According to DFT (PBEsol), Nb13CuO33 (C2/m, monoclinic) (+4.5% biaxial strain parallel to (100), zero out-of-plane strain) has an energy relative to the unstrained structure of 60.19 meV atom⁻¹ and a ⟨σ_∥⟩ (tension positive) of 12.86 GPa.
At the hybrid DFT (HSE06) level, In4NAs3 (Pmm2, orthorhombic) shows a calculated electronic band gap of 0.00 eV.
At the HSEsol level, AlGa2PAs2 (Imm2, orthorhombic) shows a calculated minimum direct energy gap of 2.138 eV and a hole conductivity effective mass (directional harmonic mean) of 0.203 m_e.
At the vdW-DF2 level, CuLa3O6 (P2/m, monoclinic) shows an enthalpy of formation of -3.17 eV atom⁻¹.
At the rMS-RPBEl level, Cu2O (Fm-3m, cubic) shows a density of electronic states g(E) within roughly 0.2 eV on either side of the Fermi level of 1.473 states/eV per atom and a mean Fermi velocity ⟨v_F⟩ of 1.072 10⁵ m/s.
In experiments on CuPd (Pm-3m) at ambient pressure, the volume is 13.34 Å³/atom (diffraction). At the DFT-LDA level, CuPd (R-3m, rhombohedral) (under an applied pressure of 6 GPa) shows a mean atomic volume of 12.3 Å³ per atom.
At the r2SCAN+D3(BJ) level, SnTi4S7Se3 (P3m1, trigonal) shows an enthalpy of formation of -1.28 eV atom⁻¹.
As measured, C26H16S2 (P2/c) has a = 18.924, b = 6.293, c = 7.916 Å (single crystal, 173 K, single-crystal X-ray diffraction, on the paper's own axes). At the r2SCAN+D3(BJ) level, C26H16S2 (P2/c, monoclinic) shows a length of lattice vector a of 19.05 Å, a cell parameter along the b axis of 6.179 Å, a c of 7.780 Å, a D_calc of 1.454 g/cm^3, an average nearest-neighbour interatomic distance of 1.184 Å and a conventional-cell β of 101.7 deg.
At the SevenNet-0 (machine-learned potential) level, IrPb2O4 (P4/mmm, tetragonal) shows a mean atomic volume of 17.2 Å³ per atom.
Experimentally, Na2CO3 (C2/m) has a density of 2.532 g/cm³ (at STP). According to DFT (PBEsol), Na2CO3 (P2_1/m, monoclinic) has a D_calc of 2.394 g/cm^3, an average nearest-neighbour interatomic distance of 1.618 Å, a length of lattice vector a of 3.236 Å, a cell parameter along the b axis of 9.527 Å, a c of 4.771 Å and a conventional-cell β of 91.80 deg.
At the SevenNet-0 (machine-learned potential) level, TlMgO6I (P312, trigonal) shows a mean atomic volume of 12.6 Å³ per atom.
At the DFT (PBEsol) level, Mn2C (I4/mcm) (on the lattice of Mn2B) shows a magnetic moment of 0.32 μ_B/atom.